Calculated properties

When InAlAsSb (Pmm2) (keeping the InAlPSb lattice) is calculated with PBEsol, the average nearest-neighbor distance ⟨dNN⟩ is 2.700 angstrom and the mean distance d_avg of the 4 nearest atoms from the As site is 2.674 angstrom.
We ran PBE on TiW2B6 (R-3m) and found that its volumetric mass density is 10.13 g/cc, its average nearest-neighbor distance ⟨dNN⟩ is 1.947 angstrom, its a is 5.266 angstrom, its unit-cell edge length c is 9.831 angstrom and its mean distance d_avg of the 12 nearest atoms from the W site is 2.400 angstrom.
When zinc-blende GaN (F-43m) is calculated with LDA, the longitudinal wave velocity of the polycrystalline aggregate is 7.418 km/s, the transverse sound velocity vt of the polycrystalline aggregate is 4.196 km/s and the Debye temperature from elastic wave velocities is 621.7 K. Measurements on GaN (P63mc) find a longitudinal speed of sound of 7.8 km/s (from the single-crystal elastic constants) and a transverse speed of sound of 4.444 km/s (single crystal, average of measured single-crystal elastic constants). Measurements on GaN (wurtzite, P63mc) find a Debye temperature of 600 K.
When NaTlO2 (R-3m) is calculated with PBE, the mean atomic volume is 14.0 Å³ per atom.
We ran TPSS on w-boron nitride and found that its calculated minimum direct band gap is 8.533 eV. When BN (hexagonal (layered), P63/mmc) is measured, the smallest direct gap is 6.42 eV (film, 300 K, photocurrent excitation spectroscopy).
We ran PBE on Sc2CuSnN4 (P-6m2) and found that its N(E) within ~0.2 eV of EF is 0.436 states/eV per atom.
We ran BLYP on FeCoZnSi (F-43m) (under 3 GPa pressure) and found that its net magnetic moment μ is 0.90 μB per atom.
We ran PBE+D3(BJ) on WSeTe (P6_3mc) (+1.5% (0001) biaxial strain) and found that its frequency of the lowest Γ-point optical mode (negative values denote imaginary frequencies) is 26.66 cm-1.
When orthorhombic nickel germanide (Pnma) ([001]–[010] shear strain: +2.25%) is calculated with LDA (remark: doubtful: the k-mesh, or the interpolation on it, may be too coarse), the N(E) within ~0.2 eV of EF is 0.273 states/eV per atom.
When cubic Laves phase ScNi2 (-0.5% (001) biaxial strain) is calculated with PBE, the mean atomic volume is 13.7 Å³ per atom. As measured, unstrained ScNi2 (Fd-3m) has a volume of 13.72 Å³/atom (diffraction).
We ran PBEsol on Au5Cl3Br2 (Immm) (remark: doubtful) and found that its average nearest-neighbor distance ⟨dNN⟩ is 2.659 angstrom, its a is 4.111 angstrom and its lattice parameter b is 6.032 angstrom.
We ran PBEsol on Al2CS (R3m) (uniaxial strain ∥ [1-100]: +0.5%) (remark: without LO-TO splitting) and found that its maximum zone-center phonon frequency (no LO-TO splitting) is 730 cm-1.
When In2Ga6Se5S3 (P3m1) (under 1 GPa pressure) is calculated with PBE+D3, the calculated minimum direct band gap is 0.821 eV.
When InGaNAs (P3m1) is calculated with r2SCAN, the N(E) within ~0.2 eV of EF is 0.092 states/eV per atom.
When Zr2TiMoS8 (P2/m) (uniaxial strain ∥ [100]: +1%) is calculated with LDA, the N(E) within ~0.4 eV of EF is 0.408 states/eV per atom.
We ran PBE on rutile-type iron(II) fluoride (uniaxial strain ∥ [001]: -0.5%) (remark: doubtful) and found that its frequency of the lowest Γ-point optical mode (negative values denote imaginary frequencies) is 83.91 cm-1.